crystal & space group & system & measured & functional & remark & result \\
\hline
Pb2STe & P4/mmm, no. 123 & - & - & SCAN & - & energy relative to the P3m1 structure 16.44 meV/atom \\
InScMn2O6 & P-3m1, no. 164 & spins ferromagnetic & - & DFT (r2SCAN) & - & net moment 0.8 μB per atom \\
GaVC2 & P63mc, no. 186 & - & - & DFT (r2SCAN) & - & computed band gap 0.5 eV \\
Ag5In4Sn & Cm & -2% biaxial strain in the (010) plane & - & PET-MAD-S 1.6 (machine-learned potential) & - & volume 21 Å³ per atom \\
HfZr3Ti2N6 & Amm2, no. 38 & +3% biaxial strain in the (001) plane, other dimensions held & - & DFT (r2SCAN) & - & mean distance to the nearest neighbour 2.184 Å; shortest distance from N to its first shell of neighbours 2.128 Å; longest distance from N to its first shell of neighbours 2.373 Å \\
double perovskite Ba2CaMoO6 & - & - & - & DFT (r2SCAN) & - & energy of formation -3.0 eV per atom \\
PbCd3Se4 & Cm, no. 8 & - & - & PET-OMat-S+D3(BJ) (machine-learned potential) & - & shear modulus (Hill average) 9.69 GPa; Young's modulus (Hill average) 26.37 GPa; Poisson's ratio (Hill average) 0.361; longitudinal speed of sound in a polycrystal 2.679 km/s; transverse speed of sound in a polycrystal 1.249 km/s; elastic Debye temperature 136.7 K \\
diantimony tritelluride & - & two-dimensional structure, +1% biaxial strain in its plane & - & revPBE+D3(BJ) & without LO-TO splitting & top optical phonon 180 cm⁻¹ \\
CrPC & R-3m, no. 166 & at 1 GPa & - & vdW-DF-cx & - & density of states within about 0.2 eV of the Fermi level 0.677 states/eV per atom \\
HfV2H4 & I41/a, no. 88 & -2% biaxial strain in the (100) plane & - & MACE-MPA-0 (machine-learned potential) & - & energy relative to the unstrained cell 5.655 meV/atom; mean in-plane stress, positive in tension -5.664 GPa \\
SnGe5Te6 & Pm & - & - & DFT (PBEsol) & - & lattice constant a 4.286 Å; lattice constant b 12.64 Å; lattice constant c 6.018 Å; density 6.358 g/cm³; mean distance to the nearest neighbour 2.839 Å; β of the conventional cell 91.44 ° \\
Ga3B2N5 & I-4m2, no. 119 & - & - & DFT (r2SCAN) & - & computed band gap 3.4 eV \\
Ba2SrSn3O9 & P4/mmm, no. 123 & +3% biaxial strain in the (001) plane & - & DFT (PBEsol) & - & volume 14 Å³ per atom \\
Sc3SbSe6 & - & sheet & - & DFT (PBE) & doubtful & ionization potential 6.5 eV \\
CaSnSe2Te & - & two-dimensional structure & - & rev-vdW-DF2 & - & mean distance to the nearest neighbour 2.837 Å; height between the outermost atoms 7.117 Å; lattice constant a 4.135 Å; mean distance from the Ca site to its 3 nearest neighbours 2.758 Å \\
SnTa3CGe3 & Cm, no. 8 & - & - & DFT (r2SCAN) & - & density 11.45 g/cm³; mean distance to the nearest neighbour 2.302 Å; lattice constant a 6.329 Å; lattice constant b 8.020 Å; lattice constant c 5.315 Å; β of the conventional cell 106.6 ° \\
Zr2GeSiO8 & I-4, no. 82 & -2.4% uniaxial strain along [001] & - & DFT (PBEsol) & - & computed band gap 4.1 eV \\
monoclinic indium(II) selenide & C2/m, no. 12 & +0.75% uniaxial strain along [010] & - & PBE+D3(BJ) & - & energy relative to the unstrained cell 0.241 meV/atom; uniaxial stress, positive in tension 0.385 GPa \\
HgP2 & P21/c, no. 14 & - & - & DFT (r2SCAN) & - & mean distance from the Hg site to its 4 nearest neighbours 2.575 Å \\
monoclinic zirconium(IV) oxide & P21/c, no. 14 & +1% uniaxial strain along [001] & unstrained ZrO2 (P21/c): volume = 11.73 Å³/atom (298 K, diffraction) & DFT (LDA) & - & volume 11 Å³ per atom \\
MnFe3 & P4/mmm, no. 123 & - & - & AM05 & - & density of states within about 0.2 eV of the Fermi level 1.069 states/eV per atom; mean Fermi velocity 2.419 10⁵ m/s; spin polarisation near the Fermi level 41.56 %; largest spin moment on one atom 2.285 μB \\
InBN2 & R3, no. 146 & - & - & PET-MAD-S 1.6 (machine-learned potential) & doubtful: it includes the strain energy of another functional's geometry & energy of formation -0.2 eV per atom \\
InGaSb2 & Ima2 & - & - & DFT (PBEsol) & - & energy relative to the R3m order -3.048 meV/atom \\
L12 Ni3Fe & - & at 7.5 GPa & Ni3Fe (Pm-3m) at ambient pressure: ordered moment = 2.97 μB (for Fe, neutron diffraction) & WC & - & density of states within about 0.2 eV of the Fermi level 0.694 states/eV per atom; mean Fermi velocity 3.142 10⁵ m/s; spin polarisation near the Fermi level -56.42 %; largest spin moment on one atom 2.857 μB \\
InAl2SbAs2 & Imm2, no. 44 & - & - & PET-OMat-S (machine-learned potential) & - & energy of formation -0.3 eV per atom \\
PbSi5C3Ge3 & P3m1, no. 156 & - & - & SevenNet-0 (machine-learned potential) & doubtful: it relaxed to a cell whose proportions differ from the given one's by over 8% & bulk modulus 79 GPa \\
tetragonal zinc(II) fluoride & - & +3% uniaxial strain along [001] & - & DFT (LDA) & - & hole mass (harmonic mean over directions) 2.979 m_e; energy relative to the unstrained cell 3.702 meV/atom; uniaxial stress, positive in tension 3.610 GPa \\
rutile germanium(IV) oxide & - & +6.75% shear strain between [100] and [001] & unstrained GeO2 (rutile, P42/mnm): band gap = 4.68 eV (10 K, optical absorption) & HSE06@PBE & - & computed band gap 2.9 eV \\
Zn3S2Se & P3m1, no. 156 & - & - & hybrid DFT (HSE06) & - & computed band gap 2.7 eV \\
h-boron nitride & - & -2.4% uniaxial strain along [0001] & - & rev-vdW-DF2 & - & energy relative to the unstrained cell 0.855 meV/atom; uniaxial stress, positive in tension -1.002 GPa \\
AlBN2 & Pm, no. 6 & +2.4% biaxial strain in the (001) plane & - & GW (G0W0 from PBE) & - & computed band gap 3.2 eV \\
wurtzite ZnO & P63mc & - & density = 5606 kg/m³, or 5.606 g/cm³ (hexagonal, 293 K), a = 3.25, c = 5.2 Å & DFT (PBE) & - & density 5.477 g/cm³; mean distance to the nearest neighbour 1.999 Å; lattice constant a 3.281 Å; lattice constant c 5.294 Å; mean distance from the O site to its 4 nearest neighbours 2.001 Å \\